DFT results

We ran GFN1-xTB (tight binding) on anatase (titania) (ε_biax = -1% in the (100) plane) and found that its volume per atom is 10.1 Å3/atom. As measured, unstrained TiO2 (I41/amd) has a volume of 11.35 Å³/atom (298 K, diffraction).